NH4BF4 (Pnma): calculated and measured properties

Bulk modulus
- calculated, r2SCAN+rVV10: 25.2 GPa
- experiment: 15.7 GPa

Volume
- calculated, r²SCAN: 8.76 Å³/atom
- calculated, r2SCAN+rVV10: 8.43 Å³/atom
- experiment: 9.38 Å³/atom (diffraction)
- experiment: 9.42 Å³/atom (140 K, diffraction)

Density
- calculated, r2SCAN+rVV10: 2.06 g/cm³
- calculated, r²SCAN: 1.99 g/cm³
- experiment: 1.871 g/cm³ (orthorhombic, 288 K)
- experiment: 1.851 g/cm³ (290.15 K)
- experiment: 1.87 g/cm³ (288 K)